Calculated properties

Formula & Symmetry & Case & Method & Result & measured \\
\hline
MgTaNbO6 & P-421m & Zr substituting for Nb, 1 in 4 & r²SCAN & lattice parameter a 4.741 Å; unit-cell parameter c 9.253 Å; mean distance between the dopant and its 6 nearest neighbours 2.084 Å; relative change in mean atomic volume 1.359 % & - \\
ε-Cu$_{3}$Sn & #59 & point defect $\mathrm{Bi_{Sn}}$, x_Bi = 25% & r²SCAN & lattice parameter a 4.281 Å; b 5.524 Å; unit-cell parameter c 4.908 Å; mean distance between the dopant and its 12 nearest neighbours 2.834 Å; relative change in mean atomic volume 3.136 % & - \\
trigonal Zn$_{3}$S$_{2}$Se & #156 & point defect $\mathrm{Bi_{Se}}$ (site 1 of 2), 1 out of 8 & PBE & lattice parameter a 3.920 Å; unit-cell parameter c 19.43 Å; mean distance between the dopant and its 4 nearest neighbours 2.631 Å; relative change in mean atomic volume 1.312 % & - \\
rhombohedral Y$_{2}$PtNiBi$_{2}$ & #160 & - & PBE & lattice parameter a 4.687 Å; unit-cell parameter c 22.96 Å & - \\
thortveitite (Sc2Si2O7) & C2/m & Sb substituting for Si, 1 in 6 & PBE & lattice parameter a 6.546 Å; b 8.778 Å; unit-cell parameter c 4.807 Å; mean distance between the dopant and its 4 nearest neighbours 1.979 Å; relative change in mean atomic volume 3.022 % & - \\
rock-salt ZrC & - & point defect $\mathrm{N_{C}}$, 1 out of 16 & PBEsol & lattice parameter a 4.661 Å; mean distance between the dopant and its 6 nearest neighbours 2.330 Å; relative change in mean atomic volume -0.420 % & - \\
AuBe5-type ZrNi$_{5}$ & #216 & point defect $\mathrm{Pd_{Ni}}$ (6-fold site), x_Pd = 5% & PBE & lattice parameter a 6.747 Å; mean distance between the dopant and its 6 nearest neighbours 2.457 Å; relative change in mean atomic volume 1.932 % & - \\
rhombohedral Y$_{2}$ScInN$_{4}$ & #160 & point defect $\mathrm{O_{N}}$ (next to 3 Sc and 3 Y), x_O = 6.25% & PBEsol & lattice parameter a 3.343 Å; unit-cell parameter c 32.29 Å; mean distance between the dopant and its 6 nearest neighbours 2.387 Å; relative change in mean atomic volume -0.367 % & - \\
cubic LiI & #225 & point defect $\mathrm{Br_{I}}$, 1 out of 16 & r²SCAN & lattice parameter a 5.966 Å; mean distance between the dopant and its 6 nearest neighbours 2.865 Å & - \\
WMo2C3 & P-6m2 & - & r²SCAN & lattice parameter a 2.915 Å; unit-cell parameter c 8.484 Å & - \\
ScSbSeTe2 & Cm & Ge substituting for Sc (9-fold site), 1 in 6 & PBE+D3(BJ) & lattice parameter a 13.88 Å; b 3.915 Å; unit-cell parameter c 9.876 Å; mean distance between the dopant and its 9 nearest neighbours 3.201 Å; relative change in mean atomic volume 0.766 % & - \\
monoclinic AlPO$_{4}$ & #4 & - & PBEsol & lattice parameter a 5.028 Å; b 8.434 Å; unit-cell parameter c 5.114 Å; ρ$_{calc}$ 2.144 g/cc; conventional-cell β 119.4 deg & AlPO4 (berlinite (α-quartz type), P3121): density = 2.618 g/cm³ (298 K, X-ray diffraction) \\
tetragonal SrPdZnSi$_{2}$ & #119 & point defect $\mathrm{Au_{Zn}}$, 1 out of 5 & PBE & lattice parameter a 4.303 Å; unit-cell parameter c 10.24 Å; mean distance between the dopant and its 4 nearest neighbours 2.542 Å; relative change in mean atomic volume 0.743 % & - \\
monoclinic Ga$_{3}$Sn & #8 & point defect $\mathrm{Cd_{Ga}}$ (site 1 of 3), 1 out of 24 & PBEsol & lattice parameter a 7.652 Å; b 5.081 Å; unit-cell parameter c 4.507 Å; mean distance between the dopant and its 7 nearest neighbours 2.876 Å; relative change in mean atomic volume 0.826 % & - \\
rhombohedral InGaSe$_{2}$ & #160 & point defect $\mathrm{Cd_{In}}$, 1 out of 7 & PBE+D3(BJ) & lattice parameter a 3.915 Å; unit-cell parameter c 23.90 Å; mean distance between the dopant and its 4 nearest neighbours 2.635 Å; relative change in mean atomic volume -0.796 % & - \\
Ga5Al3N8 & P3m1 & Mn substituting for Al (site 1 of 3), 16.7% Mn & PBEsol & lattice parameter a 3.156 Å; unit-cell parameter c 20.55 Å; mean distance between the dopant and its 4 nearest neighbours 1.954 Å; relative change in mean atomic volume 0.488 % & - \\
tetragonal SrAl$_{4}$ & #139 & point defect $\mathrm{Cs_{Sr}}$, 1 out of 5 & PBEsol & lattice parameter a 4.431 Å; unit-cell parameter c 11.33 Å; mean distance between the dopant and its 16 nearest neighbours 3.512 Å; relative change in mean atomic volume 2.121 % & - \\
antifluorite Na$_{2}$Se & - & - & PBEsol & lattice parameter a 6.762 Å; ρ$_{calc}$ 2.684 g/cc; avg. NN distance r$_{NN}$ 2.928 Å; average bond length from Se to its 8 closest atoms 2.928 Å & a = 6.825 Å (anti-fluorite, 298 K), density = 2.625 g/cm³ (C1) \\
orthorhombic LiC & #71 & - & r²SCAN & lattice parameter a 3.606 Å; b 4.815 Å; unit-cell parameter c 5.345 Å; ρ$_{calc}$ 1.357 g/cc; avg. NN distance r$_{NN}$ 1.725 Å; shortest nearest-neighbor distance 1.252 Å & a = 3.656, b = 4.834, c = 5.442 Å (single crystal, powder X-ray diffraction, on the paper's own axes), density = 1.3 g/cm³ (orthorhombic) \\
cubic ZnCd$_{3}$S$_{4}$ & #215 & point defect $\mathrm{Se_{S}}$, 1 out of 16 & PBE & lattice parameter a 5.825 Å; mean distance between the dopant and its 4 nearest neighbours 2.612 Å; relative change in mean atomic volume 0.878 % & - \\
hexagonal TaWS$_{4}$ & #187 & - & r²SCAN+D3(BJ) & lattice parameter a 3.245 Å; unit-cell parameter c 12.30 Å & - \\
monoclinic HfTiO$_{4}$ & #7 & - & PBEsol & lattice parameter a 5.602 Å; b 4.721 Å; unit-cell parameter c 5.636 Å; ρ$_{calc}$ 7.055 g/cc; avg. NN distance r$_{NN}$ 1.932 Å; conventional-cell β 113.5 deg & HfTiO4 (Pbcn): density = 7.21 g/cm³ \\
rhombohedral Cu$_{2}$NiTi$_{3}$S$_{8}$ & #166 & - & PBE & lattice parameter a 6.990 Å; unit-cell parameter c 17.50 Å & - \\
MnP-type CrP & - & - & PBE & lattice parameter a 5.330 Å; b 3.061 Å; unit-cell parameter c 5.940 Å; ρ$_{calc}$ 5.688 g/cc; avg. NN distance r$_{NN}$ 2.304 Å; shortest nearest-neighbor distance 2.304 Å & a = 5.36, b = 3.11, c = 6.02 Å (on the paper's own axes), density = 5.49 g/cm³ (X-ray) \\